Computed values

We ran PET-OMat-S (machine-learned potential) on orthorhombic dicobalt phosphide (under biaxial strain of -1.2% in the (100) plane) and found that its volume is 11 Å³/atom. In the lab, unstrained Co2P (Pnma) shows a volume of 10.92 Å³/atom (diffraction).